Task: estimate the PET-MAD-S 1.6 (machine-learned potential) result for tetragonal lanthanum scandium aluminum oxide La2ScAlO6 in I4/m (ε_biax = +1% in the (100) plane).
Answer: atomic volume 12 Å³ per atom

Q: What does DFT (LDA) give for trigonal AlBSb2 in P3m1?
A: The total density of states (TDOS) at EF is 0.079 states/eV per atom.

Q: What does DFT-PBE give for rhombohedral silver cobalt oxide AgCo7O8 in R-3m (-1.5% uniaxial deformation along [0001])?
A: The mean strain normal to the load axis is 0.740 %.

Q: What does DFT-PBE give for NiPdSi in F-43m (on the lattice of PtPdSi)?
A: The net magnetization is 0.0 μB/atom.

Task: estimate the vdW-DF-cx result for a two-dimensional crystal of GeSb2Se4 (isotropic in-plane strain of +0.8%) (remark: doubtful).
Answer: conduction band minimum below the vacuum level 4.9 eV

Q: What does DFT-PBEsol give for cubic titanium oxide TiO2 in Fm-3m (lattice parameters set to ZrO2 values)?
A: The calculated electronic band gap is 0.9 eV.
As measured, unstrained TiO2 (anatase, I41/amd) has a band gap of 3.2 eV (bulk).

Task: estimate the DFT-r2SCAN result for rhombohedral calcium lanthanum ruthenium oxide Ca2LaRuO6 in R-3 (lattice parameters set to Sr2LaRuO6 values).
Answer: largest atomic spin magnetic moment 2.123 μ_B

Task: estimate the DFT-PBEsol result for orthorhombic Al5N2P3 in Imm2.
Answer: E_f -0.7 eV per atom

Q: What does DFT-r2SCAN give for a two-dimensional crystal of copper oxide CuO?
A: The work function φ is 4.8 eV.

Task: estimate the DFT-PBE result for gamma-TiCu in P4/nmm (-1% uniaxial strain along [001]).
Answer: atomic volume 14 Å³ per atom
Experiment gives unstrained TiCu (P4/nmm) a volume of 14.22 Å³/atom (diffraction).

Q: What does rSCAN give for hexagonal scandium zinc germanide ScZnGe in P-62m?
A: The atomic volume is 17 Å³ per atom.

Task: estimate the DFT-PBEsol result for orthorhombic ordered TiSe0.5S0.5 in Imm2.
Answer: average Fermi velocity 2.168 10⁵ m/s

Task: estimate the SevenNet-l3i5 (machine-learned potential) result for MnCo4Ni3 in P-4m2.
Answer: atomic volume 11 Å³ per atom

Task: estimate the DFT-PBEsol result for Au in Fm-3m.
Answer: DOS within ~0.2 eV of EF 0.284 states/eV per atom and average Fermi velocity 13.40 10⁵ m/s

Q: What does GFN1-xTB (tight binding) give for orthorhombic In6PNAs4 in Pmm2 (ε_biax = -1.2% in the (001) plane)?
A: The energy difference ΔE with respect to the unstrained lattice is 1.344 meV atom⁻¹ and the avg. in-plane stress (+ = tension) is -0.705 GPa.

Q: What does DFT-PBE give for M'-type YTaO4 (ε_biax = -1.5% in the (001) plane)?
A: The harmonic average of the effective mass of holes over crystal directions is 1.843 m_e, the energy difference ΔE with respect to the unstrained lattice is 4.792 meV atom⁻¹ and the avg. in-plane stress (+ = tension) is -4.091 GPa.

Task: estimate the DFT (LDA) result for rhombohedral ReSSe in R3m.
Answer: DOS within ~0.2 eV of EF 0.908 states/eV per atom and average Fermi velocity 2.635 10⁵ m/s

Task: estimate the optB88-vdW result for YO in F-43m.
Answer: DOS within ~0.2 eV of EF 0.759 states/eV per atom and average Fermi velocity 3.900 10⁵ m/s

Task: estimate the PET-OMat-S+D3(BJ) (machine-learned potential) result for In2YAlN4 in Ama2.
Answer: E_f -0.8 eV per atom

Q: What does DFT-r2SCAN give for Sr2MgPb2O7 in P-421m?
A: The D_calc is 5.774 g/cm^3, the mean nearest-neighbour distance is 2.085 Å, the a-axis length is 8.500 Å, the lattice parameter c is 5.779 Å and the average Pb-site bond length (4 nearest neighbors) is 2.070 Å.

Q: What does SevenNet-0 (machine-learned potential) give for rhombohedral ordered AgTa0.5Nb0.5O3 in R-3?
A: The Voigt–Reuss–Hill shear modulus is 53.47 GPa, the E_VRH is 144.8 GPa, the second-order elastic constant C11 is 248.4 GPa, the second-order elastic constant C12 is 114.3 GPa, the second-order elastic constant C13 is 132.3 GPa and the second-order elastic constant C33 is 232.0 GPa.

Task: estimate the DFT-PBEsol result for orthorhombic intermetallic TiNbMo2 in Imm2 (+1.6% uniaxial deformation along [100]).
Answer: atomic volume 16 Å³ per atom

Task: estimate the DFT (LDA) result for rhombohedral ordered Cd0.2Hg0.2Zn0.6S in R3m (-2.25% biaxial (11-20) strain at constant perpendicular cell length).
Answer: calculated electronic band gap 0.7 eV

Q: What does PBE+D3(BJ) give for trigonal zirconium tin oxide ZrSnO4 in P-3m1 (ε_biax = +1.5% in the (0001) plane)?
A: The energy difference ΔE with respect to the unstrained lattice is 7.117 meV atom⁻¹ and the avg. in-plane stress (+ = tension) is 5.632 GPa.

Task: estimate the PET-OMat-S (machine-learned potential) result for L10 MnGa (remark: without LO-TO splitting).
Answer: top zone-centre optical mode 254 cm^-1

Q: What does DFT-PBEsol give for Rh2Cu in I4/mcm?
A: The atomic volume is 13 Å³ per atom.

Task: estimate the PBE0 result for rhombohedral ordered PbS0.75Se0.25 in R-3m (ε_biax = -3% in the (0001) plane).
Answer: calculated Eg^dir 1.060 eV

Task: estimate the DFT-PBE result for InGaAl2O6 in R3.
Answer: electron band mass 0.28 m_e

Task: estimate the DFT-PBEsol result for KLaZr2O6 in I-42m.
Answer: harmonic average of the effective mass of holes over crystal directions 1.289 m_e

Q: What does DFT-PBEsol give for TiSiC2 in R3m?
A: The harmonic average of the effective mass of holes over crystal directions is 1.383 m_e.

Q: What does revPBE+D3(BJ) give for orthorhombic Ga3As2Sb in Imm2?
A: The atomic volume is 25 Å³ per atom.

Q: What does PET-OMAD-S (machine-learned potential) give for a two-dimensional crystal of Ga?
A: The in-plane ⟨Y2D⟩ is 31.74 N/m.